Computed values

At the r2SCAN level, Cu1 O6 Pd1 V1 [P-42_1m] shows a heat of formation of -1.21 eV per atom.
At the PBEsol level, As3 Ge2 K1 O12 [R-3] shows a heat of formation of -1.47 eV per atom.
At the optB86b-vdW level, Be1 Cu1 Te2 [P-4m2] shows a heat of formation of -0.16 eV per atom.
At the r2SCAN level, Ag1 Ga1 Mg2 Se4 [Pmn2_1] shows a heat of formation of -1.00 eV per atom.
At the r2SCAN level, O7 Pt2 Sc2 [Imma] shows a heat of formation of -2.06 eV per atom.
At the r2SCAN level, C1 N3 Np4 [P4/mmm] shows a heat of formation of -1.22 eV per atom.
At the r2SCAN+U level, Ni3 O6 Rh2 [C2/m] shows a heat of formation of -1.03 eV per atom.
At the HSE06 level, B1 Ca2 Ga2 La1 O14 Si2 Zr1 [C2] shows a heat of formation of -2.91 eV per atom.
Measurements on Fe1 H1 O2 (goethite (α), Pnma) find a formation enthalpy of -559.3 kJ/mol (298 K). According to r2SCAN+U, Fe1 H1 O2 [P-1] has a heat of formation of -1.42 eV per atom.
At the r2SCAN level, Cu3 Na1 O12 Pt4 [Im-3] shows a heat of formation of -0.73 eV per atom.
According to r2SCAN+rVV10, Ca2Be(SO4)F4 [Amm2] has a heat of formation of -3.18 eV per atom.
According to r2SCAN, Nd1 O12 Sb5 [R-3m] has a heat of formation of -1.86 eV per atom.
According to r2SCAN+rVV10, wurtzite-stannite Li2CdGeS4 has a heat of formation of -1.00 eV per atom.
According to HSEsol, CsNa2Ge3S6 [P-1] has a heat of formation of -0.80 eV per atom.
At the r2SCAN+rVV10 level, LiGdHg16Be2Se20 [P1] shows a heat of formation of -0.42 eV per atom.
At the r2SCAN level, V2B5 [P6/mmm] (no spin) shows a heat of formation of -0.61 eV per atom.
According to r2SCAN+rVV10, Ca2 N2 Y1 [R-3m] has a heat of formation of -1.36 eV per atom.
At the r2SCAN+rVV10 level, spinel MgIn2Se4 shows a heat of formation of -0.91 eV per atom.
At the r2SCAN+rVV10 level, Cu2BeGeS4 [I-42m] shows a heat of formation of -0.60 eV per atom.
According to r2SCAN+rVV10, ordered Pd2In0.5Al0.5 [P4/nmm] has a heat of formation of -0.68 eV per atom.
According to HSE06, Bi1 O4 Sc1 [P2/c] has a heat of formation of -1.97 eV per atom.
When Mg2 Si1 (Fm-3m) is measured, the formation enthalpy is -67 kJ/mol. According to r2SCAN, Mg2 Si1 [Fm-3m] has a heat of formation of -0.20 eV per atom.
At the r2SCAN+U+rVV10 level, Cu9 O10 [P-1] shows a heat of formation of -0.71 eV per atom.
In experiments on TaS2 (P63/mmc), the formation enthalpy is -354 kJ/mol (powder, Kubaschewski's thermochemical tables). According to r2SCAN+rVV10, TaS2 [P-3] has a heat of formation of -1.20 eV per atom.
At the HSE06 level, Al1 Ba1 La1 O5 Sr1 [P4/nmm] shows a heat of formation of -3.07 eV per atom.
According to r2SCAN+rVV10, Ag4 Bi4 Ca4 Cl1 Ge4 H3 O3 Se14 [P-1] has a heat of formation of -0.92 eV per atom.
According to r2SCAN, HfTa2B2C2 [R-3m] has a heat of formation of -0.85 eV per atom.
At the r2SCAN level, Ga7 Ge6 Li3 N16 [P6_3] shows a heat of formation of -0.53 eV per atom.
According to r2SCANh, Ti2W3N5 [Cm] has a heat of formation of -1.01 eV per atom.
According to r2SCAN, As2 Cd1 Mg2 [P-4m2] (spin-unpolarized) has a heat of formation of -0.57 eV per atom.
At the r2SCAN+rVV10 level, Ca1 F1 N3 Th2 [Cmcm] shows a heat of formation of -2.14 eV per atom.
According to r2SCAN, ordered ZrVGe0.75Si0.25 [Pm] has a heat of formation of -0.74 eV per atom.